Within DFT-LDA, AgGa2Ti [P-6m2] is found to have a DOS within ~0.2 eV of EF of 0.525 states/eV per atom and a mean carrier speed at the Fermi energy of 3.762 10⁵ m/s.
Within GGA-PBEsol, Mg2Sb [Fm-3m] is found to have a DOS within ~0.2 eV of EF of 0.664 states/eV per atom, a mean carrier speed at the Fermi energy of 7.713 10⁵ m/s, an intraband plasma frequency ωp (isotropic average) of 6.438 eV and a directionally averaged resistivity–mean free path product of 9.388 10⁻¹⁶ Ω m².
L12 ZrAl3 [Pm-3m] was studied in GGA-PBEsol, where its DOS within ~0.2 eV of EF equals 0.447 states/eV per atom, its mean carrier speed at the Fermi energy equals 7.459 10⁵ m/s, its G_Hill equals 71.25 GPa, its VRH-averaged elastic modulus E equals 175.6 GPa, its elastic constant C11 equals 189.3 GPa and its elastic constant C12 equals 69.13 GPa. Measurements on ZrAl3 (I4/mmm) find a Young's modulus of 200 GPa (295 K, Berkovich nanoindentation).
kotulskite (PdTe) [P63/mmc] (-3.6% uniaxial strain along [0001], other dimensions held) was studied in PBE+SOC, where its DOS within ~0.2 eV of EF equals 0.495 states/eV per atom and its mean carrier speed at the Fermi energy equals 5.772 10⁵ m/s.